Calculated properties

MS2 predicts that InAcOTe2 (P4/nmm, no. 129) (remark: doubtful: it includes the strain energy of another functional's geometry) has a formation energy per atom of -1.67 eV/atom.
optPBE-vdW predicts that 1T-NbS2 has a N(E) within ~0.2 eV of E_F of 0.638 states/eV per atom, an avg. Fermi velocity v_F of 4.168 10⁵ m/s and a ΔE (vs. P63/mmc phase) of 18.78 meV per atom.
PET-MAD-S 1.6 (machine-learned potential) gives AgBiF4 (Pmn21) a bulk elastic modulus of 60 GPa.
SevenNet-l3i5 (machine-learned potential) gives ordered NaTa0.25Nb0.75N2 (P-4, no. 81) a V/N of 16.2 Å3/atom.
DFT-PBEsol gives NiPt2Fe3 (C2/m, no. 12) (at a pressure of 6 GPa) a longest Ni–neighbour distance in the first coordination sphere of 2.619 Å and a relative change in volume ΔV/V_0 of -2.493 %.
DFT-r2SCAN gives Ti6Ta (I4/mmm, no. 139) a V/N of 17.3 Å3/atom.
DFT-PBEsol predicts that Ga2Nb4GeC (P-3m1, no. 164) has a formation energy per atom of -0.38 eV/atom.
PET-OMat-S (machine-learned potential) gives Ni3CrV4 (P4/mmm, no. 123) a V/N of 12.2 Å3/atom.
GW (G₀W₀@r2SCAN) predicts that CaSbAsO6 (P-31m, no. 162) has a calculated bandgap of 5.51 eV.
mBEEF predicts that Cs6OSe2 (P-3m1) (at 1 GPa) has a V/N of 38.5 Å3/atom.
MACE-MPA-0 (machine-learned potential) predicts that CrCuTe2 (Cm, no. 8) (remark: not the ground state) has a θ_D from elastic constants of 221.6 K.
DFT-r2SCAN predicts that YCaSe2 (R-3m, no. 166) (biaxially strained by +3% in the (0001) plane) has a perpendicular strain ε_⊥ along the (0001) normal of -2.576 %.
DFT-r2SCAN gives V4Ru8Ga3Si (Pmmm) (-3% uniaxial strain along [010]) an a of 6.011 Å, a length of lattice vector b of 5.778 Å, a c-axis length of 6.029 Å, a ρ of 9.909 g/cc, a ⟨d_NN⟩ of 2.563 Å and a smallest first-neighbour distance of silicon of 2.554 Å.
PET-OMAD-S+D3(BJ) (machine-learned potential) predicts that InBr (Cmcm, no. 63) (-4.5% biaxial strain in (010), no Poisson relaxation) has a lowest optical-branch frequency at the BZ center (negative for an imaginary mode) of 32.43 cm-1.
DFT-r2SCAN gives RhCoFe6 (P-4m2, no. 115) (remark: doubtful: it includes the strain energy of another functional's geometry) a formation energy per atom of -0.04 eV/atom.
DFT-r2SCAN predicts that RbNaAuBr4 (Pmmm) has a N(E) within ~0.2 eV of E_F of 0.304 states/eV per atom.
DFT-r2SCAN gives Np (Im-3m, no. 229) a N(E) within ~0.2 eV of E_F of 3.284 states/eV per atom and an avg. Fermi velocity v_F of 2.951 10⁵ m/s.
HSE12s gives AuCu3S2 (R32, no. 155) a calculated bandgap of 2.18 eV.
r2SCAN+D3(BJ) gives BaBiF6 (C2/m) a formation energy per atom of -2.97 eV/atom.
In the lab, BeSiN2 (Pna21) shows a = 2.869, c = 4.668 Å (mean value; basic cell, superstructure ignored, on the paper's own axes) and a density of 3.24 g/cm³ (298 K, X-ray). DFT-PBEsol predicts that wurtzite-derived BeSiN2 has an a of 4.976 Å, a length of lattice vector b of 5.744 Å, a c-axis length of 4.676 Å, a ρ of 3.236 g/cc, a ⟨d_NN⟩ of 1.746 Å and a smallest first-neighbour distance of nitrogen of 1.741 Å.
DFT-HSE06 predicts that Ti2TaRu (Ama2) has a N(E) within ~0.2 eV of E_F of 0.572 states/eV per atom.
DFT-PBEsol predicts that MgZnLa2In2 (C2/m) (remark: doubtful: it relaxed to a cell whose proportions differ from the given one's by over 8%) has a V/N of 26.5 Å3/atom.
PET-OMat-S (machine-learned potential) gives InHf2C MAX phase (P63/mmc, no. 194) a V/N of 17.8 Å3/atom.
DFT-PBEsol gives Sr2CoTaO6 (Fm-3m) (remark: doubtful: two programs disagree under PBEsol) a power reflection coefficient at 589 nm of 21.58 % and an Im(ñ) at 193 nm of 1.422.
DFT-PBEsol predicts that VSc2AsO8 (I-4, no. 82) (under uniaxial strain of +1% in the [001] direction) (remark: doubtful) has a harmonic mean of the directional hole effective masses of 2.385 m_0.
rev-vdW-DF2 gives LaH2Br (R-3m, no. 166) (using the LaH2I cell parameters) a harmonic mean of the directional hole effective masses of 0.637 m_0, a second-order elastic constant C11 of 86.37 GPa, a second-order elastic constant C12 of 20.19 GPa, a second-order elastic constant C13 of -2.01 GPa and a second-order elastic constant C33 of -1.93 GPa.
MACE-MPA-0 (machine-learned potential) predicts that Zn2Ba2As2O (I4/mmm, no. 139) has a bulk elastic modulus of 33 GPa.
DFT-PBEsol gives CdHgSi2P4 (I-4) a calculated lowest direct bandgap of 1.272 eV.
DFT-r2SCAN predicts that ZnPdO2 (R-3m, no. 166) has a ρ of 7.327 g/cc, a ⟨d_NN⟩ of 1.954 Å, an a of 2.969 Å, a c-axis length of 18.14 Å and an avg. NN distance at the Zn site (6 neighbors) of 2.035 Å.
DD-RSH-CAM predicts that Ga4P3Bi (I-42m, no. 121) has a calculated lowest direct bandgap of 1.025 eV.
Experiment gives unstrained Co3V (P6/mmm) a volume of 11.21 Å³/atom (diffraction). MEAM (force field) predicts that Co3V (P63/mmc, no. 194) (biaxially strained by +1.5% in the (0001) plane) has a V/N of 11.4 Å3/atom.
DFT-r2SCAN gives Ge2HfSiO8 (Pmmm, no. 47) (using the Ge2TiSiO8 cell parameters) an electron band mass of 0.57 m_0.